Calculated properties

formula, space group, system, functional, remark, result, experiment
KNaNb₂O₆ (potassium sodium niobium oxide), "R3m, #160", -, PBE, -, formation energy from the elements -2.54 eV/atom, -
V₂MoRu intermetallic, "Fm3̄m, #225", -, SCAN, -, volume 13.7 A^3/atom, -
Mn₂HfTiO₆ (manganese hafnium titanium oxide), "R3, #146", -, LAK, -, net magnetic moment μ 0.00 Bohr magnetons per atom, -
CuCoAl₂ intermetallic, "I4/mmm, #139", -, PBEsol, -, density ρ 6.052 g/cm^3; average distance from each atom to its closest neighbor 2.469 Å; cell parameter a 4.040 Å; length of lattice vector c 11.87 Å; mean distance between the copper site and the 8 closest atoms 2.507 Å, -
LaAs (lanthanum arsenide), "F4̄3m, #216", -, LAK, -, volume 40.6 A^3/atom, LaAs (Fm-3m): volume = 29.09 Å³/atom (diffraction)
LaYLu₂O₆ (lanthanum yttrium lutetium oxide), "Pm, #6", +2% uniaxial strain along [100], HSE06@PBE, -, calculated E_g^dir 5.349 eV, -
SrHfCu₁₀ intermetallic, "P6/mmm, #191", -1.5% biaxial strain in the (10-10) plane, PBEsol, doubtful, ε_zz (z normal to the (101̄0) plane) 1.452 %, -
CdSnO₂ (cadmium tin oxide), "P2₁/m, #11", at 2 GPa, PET-MAD-S 1.6+D3(BJ) (machine-learned potential), -, volume 16.1 A^3/atom, -
CuCdS₂ (copper cadmium sulfide), "P4̄m2, #115", at 2 GPa, r²SCAN+D3(BJ), -, calculated E_gap 0.00 eV, -
YScAlN₃ (yttrium scandium aluminum nitride), "P3m1, #156", -, HSE06, -, calculated E_g^dir 2.649 eV, -
Fe₃Pt₃PdNi₅ intermetallic, "Pm, #6", +0.5% uniaxial strain along [100], PBE, -, cell parameter a 5.300 Å; unit-cell parameter b 3.700 Å; length of lattice vector c 8.333 Å; density ρ 12.34 g/cm^3; average distance from each atom to its closest neighbor 2.541 Å; shortest Fe nearest-neighbour distance 2.469 Å, -
GaVTe4, P2/m, -, r²SCAN+D3(BJ), -, mean density of states in a window of roughly ±0.4 eV centred on E_F 0.439 states/eV per atom; largest local spin magnetic moment μ_spin 1.678 μ_B, -
TaCr4CN4, P3m1, -, MACE-MPA-0 (machine-learned potential), -, wavenumber of the lowest-lying optical phonon at the Brillouin zone centre (negative if imaginary) 75.36 cm⁻¹, -
Au₂O₃ (gold oxide), "Fdd2, #43", at 6 GPa, MS2, -, calculated E_g^dir 1.689 eV, -
ZrSSe, -, ultrathin sheet, HSEsol, doubtful, electron affinity (EA) 4.98 eV, -
monoclinic LiBO₂, -, -0.75% uniaxial strain along [001], PBEsol, -, calculated E_gap 5.57 eV, unstrained LiBO2 (P21/c): optical gap = 7.56 eV (vacuum-UV transmission cutoff)
Ti₂Ta₂Ru₅Ni intermetallic, "P4mm, #99", -, PBEsol, -, mean density of states in a window of roughly ±0.2 eV centred on E_F 0.726 states/eV per atom; electron spin polarization in an energy window around E_F -15.49 %; largest local spin magnetic moment μ_spin 0.318 μ_B, -
zinc-blende GaSb, F-43m, -, RPBE, -, formation energy from the elements -0.20 eV/atom, formation enthalpy = -41.8 kJ/mol (298 K)
CoPtCu intermetallic, "P3m1, #156", -, MACE-MPA-0 (machine-learned potential), -, volume 13.2 A^3/atom, -
ordered Ge₀.₅Si₀.₅O₂, "P2₁/c, #14", +2% uniaxial strain along [001], rigid-ion Morse (force field), -, volume 9.0 A^3/atom, -
BaCuSnTe₄ (barium copper tin telluride), "I4̄, #82", -, PET-OMat-S (machine-learned potential), without LO-TO splitting, highest optical phonon frequency at Γ 177 cm⁻¹, -
4H-ZnSe, "P6₃mc, #186", "+3.6% biaxial strain in the (0001) plane, other dimensions held", GLLB-SC, -, calculated E_gap 1.93 eV, unstrained ZnSe (F-43m): band gap = 2.6 eV (0 K)
Fe2PtCo, I4/mmm, on the lattice of Fe2PtPd, LDA, -, calculated E_gap 0.00 eV, -
hcp Li, -, -, optB88-vdW, -, mean density of states in a window of roughly ±0.2 eV centred on E_F 0.486 states/eV per atom; mean Fermi velocity ⟨v_F⟩ 7.951 10⁵ m/s, -
CrGeTe₃, -, ultrathin sheet, r2SCAN, -, largest local spin magnetic moment μ_spin 2.968 μ_B, -
MoSnTeO₈, "P3m1, #156", -, PBE+D3(BJ), -, m_e* 0.50 m₀, -
ordered Ta₀.₅Nb₀.₅P, "Pmm2, #25", -, PBE, -, cell parameter a 3.325 Å; unit-cell parameter b 3.336 Å; length of lattice vector c 5.758 Å; density ρ 8.731 g/cm^3; average distance from each atom to its closest neighbor 2.542 Å; shortest Ta nearest-neighbour distance 2.541 Å, -
MgGeN₂, "P2₁/c, #14", -2% biaxial strain in the (010) plane, HSE06, -, calculated E_g^dir 3.820 eV, "MgGeN2 (Pna21): band gap = 4.28 eV (film, optical transmittance)"
half-Heusler SnAuY, "F4̄3m, #216", -, PBE, -, density ρ 8.792 g/cm^3; average distance from each atom to its closest neighbor 2.917 Å; cell parameter a 6.736 Å; mean distance between the yttrium site and the 4 closest atoms 2.917 Å, -
ZnSnP₂ (zinc tin phosphide), "P4̄m2, #115", -, optB88-vdW, without LO-TO splitting, highest optical phonon frequency at Γ 317 cm⁻¹, -
LaYGa2O6, R32, -, PBEsol, doubtful, hole conductivity effective mass (directional harmonic mean) 1.614 m₀, -
Li4MnCo3O8, R-3m, "-3% biaxial strain in the (0001) plane, other dimensions held", PBE, -, largest local spin magnetic moment μ_spin 1.902 μ_B; strain energy 20.87 meV atom⁻¹; average in-plane stress (σ_xx + σ_yy)/2 (tensile > 0) -14.17 GPa, -